Computed values

Task: estimate the LDA result for Sn₃Ge₂Si in #8.
Answer: electronic density of states near the Fermi level (within about 0.2 eV) 0.026 states/eV per atom

Q: What does r2SCAN give for the (0 0 1) SnAg₈ surface in #139 (d_slab = 8.1 Å)?
A: The specific surface energy is 0.92 J m⁻².

Q: What does HSE06 give for a Nbᵢ⁰ center in NbTaO₅ in #10 (periodic cell with 28 atoms)?
A: The calculated maximum bandgap in the neighbourhood of the Fermi energy is 1.394 eV and the calculated HOMO-LUMO gap is 0.000 eV.

Q: What does PBEsol give for a neutral Pt vacancy (site 1 of 4) in Pt2Cu3 in Pm (30-atom cell)?
A: The electronic density of states near the Fermi level (within about 0.4 eV) is 0.562 states/eV per atom.

Task: estimate the HSE06 result for Cu substituting for Au in A15 Ta3Au in Pm-3n (1 in 8).
Answer: energy of substitution 0.55 eV

Measurements on Ga2Te5 (I4/m) find a smallest direct gap of 1.36 eV (film, optical absorption corrected for scattering).
Q: What does HISS give for a two-dimensional structure of Ga₂Te₅ (digallium pentatelluride) in #12 (thickness 1 layer)?
A: The calculated E_gap is 1.66 eV.

Q: What does HSE06 give for FeGaCu₂S₄ in #5?
A: The magnetization M is 0.62 Bohr magnetons per atom.

Q: What does MACE-MPA-0 (machine-learned potential) give for SnCdGe₂O₆ in #15 (remark: without LO-TO splitting)?
A: The maximum zone-center phonon frequency (no LO-TO splitting) is 731 cm-1.

Task: estimate the r2SCAN+rVV10 result for Pd substituting for Cu (site 3 of 5) in LaCu10In in Pmmm (1 in 20).
Answer: electronic density of states near the Fermi level (within about 0.4 eV) 0.386 states/eV per atom

Task: estimate the r2SCAN+rVV10 result for a Ti_Pt⁰ center (next to 6 Ni, 2 Pt and 4 Ti) in Ni₃Pt₃Ti₂ in #47 (32-atom cell, chemical potentials of the pure elements).
Answer: formation energy 1.39 eV

Task: estimate the HSE06 result for the (1 1 0) PtCaH₄ surface in #71 (d_slab = 12.0 Å).
Answer: film thickness t from the outermost nuclear positions 10.90 angstrom and smallest interatomic separation 1.628 angstrom

Q: What does r2SCAN give for a v_Pd⁰ center in InPdPtY in #186 (periodic cell with 32 atoms)?
A: The average displacement of first-nearest-neighbor atoms away from the defect site is -0.014 angstrom and the maximum host-atom displacement Δr_max is 0.043 angstrom.

Task: estimate the r2SCAN+D3(BJ) result for an Y_Sc center in NbSc₂LiN₄ in #42 (site fraction 1/8).
Answer: calculated maximum bandgap in the neighbourhood of the Fermi energy 1.049 eV and calculated HOMO-LUMO gap 1.049 eV

Task: estimate the rev-vdW-DF2 result for W₇Ti₂ in #164.
Answer: electronic density of states near the Fermi level (within about 0.4 eV) 0.712 states/eV per atom

Task: estimate the r2SCAN result for the (0001) face of Cr₃C₂ (chrome carbide) in #167 (d_slab = 6.8 Å).
Answer: ionization potential (IP) 5.91 eV

Task: estimate the LDA result for YbNi₂B₂C (ytterbium nickel borocarbide) in #139.
Answer: electronic density of states near the Fermi level (within about 0.2 eV) 0.220 states/eV per atom

Task: estimate the PBEsol+DMFT result for IrPtCo6Si4 in Pm.
Answer: maximum PM-phase persistent d-shell moment 0.371 μ_B, largest instantaneous d-electron local moment 1.421 μ_B and quasiparticle mass enhancement 1.542

Q: What does LDA give for a Bi_Sr center in Sc₂Sr₂BaO₆ in #139 (site fraction 1/6) (remark: doubtful)?
A: The calculated maximum bandgap in the neighbourhood of the Fermi energy is 1.828 eV.

Q: What does LDA give for a neutral P vacancy (site 1 of 6) in Ga2B5P6Sb in R3m (42-atom cell) (remark: doubtful: a label or description may not fit the structure that was computed)?
A: The calculated HOMO-LUMO gap is 0.000 eV.

Task: estimate the r2SCAN+rVV10 result for a Ni_Zn center in Zn₃LaMg₂ in #191 (site fraction 1/18).
Answer: electronic density of states near the Fermi level (within about 0.4 eV) 0.446 states/eV per atom

Task: estimate the HSE06 result for a v_Sr⁰ center in Sr₂Cs₂PAs in #99 (periodic cell with 24 atoms).
Answer: calculated maximum bandgap in the neighbourhood of the Fermi energy 1.118 eV, calculated HOMO-LUMO gap 0.000 eV, net spin magnetic moment per cell 2 μ_B and maximum spin magnetic moment on a single atom 0.355 μ_B

Q: What does PBEsol give for the (101̄0) Ga₂MnMg₆ surface in #189 (d_slab = 20.8 Å) (remark: not the ground state)?
A: The specific surface energy is 0.83 J m⁻².

Task: estimate the rev-vdW-DF2 result for Ga₂S₂Se in #12.
Answer: average volume per atom 19.9 Å^3/atom

Task: estimate the r2SCAN result for the (110) surface of TiHfNbC3 in I4mm (8.9 Å film).
Answer: mean distance to the closest neighbouring atom 2.157 angstrom, film thickness t from the outermost nuclear positions 6.881 angstrom and smallest interatomic separation 2.062 angstrom

Task: estimate the HSE06 result for Fe substituting for Sn in IrSn in P-3m1 (1 in 18) (remark: doubtful).
Answer: net spin magnetic moment per cell 4.623 μ_B

Task: estimate the r2SCAN result for an Oᵢ⁰ center in Ba₃As₂P in #189 (36-atom cell, chemical potentials of the pure elements).
Answer: formation energy -3.31 eV

Task: estimate the r2SCAN result for NiPt₂Ti₃Ge₃ in #156.
Answer: average volume per atom 16.7 Å^3/atom

Task: estimate the PBEsol result for CuBaAs in #109 (remark: without LO-TO splitting).
Answer: maximum zone-center phonon frequency (no LO-TO splitting) 185 cm-1

Task: estimate the LDA result for a v_K⁰ center (site 1 of 2) in YK₂SbS₄ in #10 (periodic cell with 32 atoms).
Answer: calculated maximum bandgap in the neighbourhood of the Fermi energy 1.504 eV and calculated HOMO-LUMO gap 0.000 eV

Task: estimate the SOGGA result for a Sb_Sn center in SnScMg₂ in #123 (site fraction 1/8).
Answer: electronic density of states near the Fermi level (within about 0.4 eV) 0.430 states/eV per atom

Q: What does PBEsol give for Sn₈Ni₃CoPd₂ in #1?
A: The average volume per atom is 18.4 Å^3/atom.

When H2NiC2N4 (Pnnm) is measured, a = 6.457, b = 8.768, c = 3.23 Å (293 K, diffraction, on the paper's own axes).
Q: What does r2SCAN give for H2NiC2N4 in Pnnm?
A: The unit-cell parameter a is 6.503 angstrom, the unit-cell edge length b is 8.607 angstrom and the length of lattice vector c is 3.237 angstrom.